Simulation summary

Compound & Space group & Case & Theory & Remark & Result & lab value \\
\hline
orthorhombic CsRbTl2BrCl5 & Imm2 & - & DFT-PBEsol & doubtful: the cell and its end members may not have kept one structure & ΔE_mix vs. I4mm Cs2Tl2BrCl5 and I4mm Rb2Tl2BrCl5 0.064 meV per atom & - \\
trigonal CrMoCN & P3m1 & bismuth on the molybdenum site (Bi_Mo), on 1 of 9 sublattice sites & DFT-r2SCAN & - & density of states within about 0.4 eV of the Fermi energy 0.499 states/eV per atom; DOS spin polarization near E_F 16.15 %; total magnetization of the cell 8.534 Bohr magnetons; largest atomic spin magnetic moment 1.987 Bohr magnetons & - \\
wolfram (W) & - & (111) facet, 6.4 Å thick film & DFT-r2SCAN & doubtful: it includes the strain energy of another functional's geometry & surface energy 3.92 J/m2 & W (Im-3m): mean surface energy 2.8 J/m² (crystal-vapor) \\
cubic barium dichloride(111) & Fm-3m & 12.5 Å thick film & PET-MAD-S 1.6 (machine-learned potential) & - & surface energy 0.23 J/m2 & - \\
Hf8C3N5 & P-1 & neutral C-on-N antisite (site 3 of 3), 32-atom cell, from the pure elements & DFT-r2SCAN & - & formation energy 2.02 eV & - \\
β-iron monoboride(001) & - & 8.0 Å thick film & DFT-PBE & - & nearest-neighbor distance averaged over all atoms 1.912 Å; film thickness measured between the outermost atomic centers 6.994 Å; shortest interatomic distance 1.659 Å & - \\
Sb4S3Te3 & Cm & sheet, 1 layer & PBE+D3(BJ) & doubtful & EA 4.87 eV & - \\
Mn3Sn & - & slab cut parallel to the (0001) plane, ca. 8 Å thick, outermost manganese exchanged for nickel & PBE+D2 & - & density of states within about 0.2 eV of the Fermi energy 0.756 states/eV per atom; DOS spin polarization near E_F -12.73 %; largest atomic spin magnetic moment 2.577 Bohr magnetons & - \\
CdHgTe2 & P3m1 & (11-20) surface, 9.2 Å film & DFT-HSE06 & - & EA 3.77 eV & - \\
monoclinic Mg2ZnO3(010) & C2/m & 13.6 Å thick film & HSE06@PBE & - & VBM depth below vacuum 6.53 eV & - \\
cubic Y2ZnS4 & Fd-3m & - & DFT-HSE06 & - & computed electronic band gap 1.61 eV & - \\
calcium monosilicide (CaSi) & - & slab cut parallel to the (001) plane, ca. 8 Å thick, outermost calcium exchanged for barium & DFT-PBEsol & - & density of states within about 0.2 eV of the Fermi energy 0.520 states/eV per atom & - \\
orthorhombic Zr6CN5(010) & Cmmm & 20.6 Å thick film & DFT-PBE & - & density of states within about 0.2 eV of the Fermi energy 0.278 states/eV per atom & - \\
tetragonal Hf2CN & P4/mmm & - & DFT-PBE & - & isotropic aggregate V_S 3.801 km/s; elastic Debye temperature θ_D 543.2 K & - \\
arsenopyrite iron arsenide sulfide(010) & - & 14.0 Å thick film & DFT-r2SCAN & doubtful & computed electronic band gap 0.14 eV & bulk FeAsS (P21/c): band gap 0.78 eV \\
monoclinic Sc2TiSiO7(010) & Cm & 8.6 Å thick film & DFT-PBE & - & EA 2.37 eV & - \\
theta-aluminum(III) oxide & - & gallium on the aluminum site (Ga_Al) (6-fold site), on 1 of 12 sublattice sites & vdW-DF-C09 & doubtful: it includes the strain energy of another functional's geometry & substitution energy 3.12 eV & - \\
monoclinic InGaBAl3P6 & Cm & - & PBE+D3(BJ) & - & computed electronic band gap 0.49 eV & - \\
orthorhombic H3AlS3 & P2_12_12_1 & neutral sulfur vacancy (V_S) (site 1 of 3), supercell size: 28 atoms & HSE06@PBE & - & computed largest gap near E_F 3.881 eV; computed occupied-unoccupied gap 3.881 eV & - \\
YSc2N3 & P-3m1 & - & DFT-PBEsol & - & a 3.253 Å; unit-cell parameter c 7.967 Å; density 5.023 g/cm^3; nearest-neighbor distance averaged over all atoms 2.285 Å; shortest interatomic distance 2.267 Å & - \\
CsCl-type rubidium iodide(110) & Pm-3m & 9.2 Å thick film & PBE+D4 & doubtful: it includes the strain energy of another functional's geometry & surface energy 0.18 J/m2 & - \\
orthorhombic W2MoSi6 & Immm & - & DFT-PBE & - & density of states within about 0.4 eV of the Fermi energy 0.134 states/eV per atom & - \\
orthorhombic TiTaGe2Si2 & F222 & - & DFT-r2SCAN & - & density of states within about 0.4 eV of the Fermi energy 0.285 states/eV per atom & - \\
trigonal ordered Ga0.25Al0.75N & P3m1 & neutral aluminum vacancy (V_Al) (site 2 of 3), supercell size: 32 atoms & DFT (LDA) & doubtful: the moment doesn't fit the electron count, so bands are partly filled on this k-mesh & computed largest gap near E_F 2.971 eV; computed occupied-unoccupied gap 0.000 eV & Ga0.25Al0.75N (alloy, wurtzite, P63mc): band gap 5.25 eV (film, 300 K, deep-UV photoluminescence) \\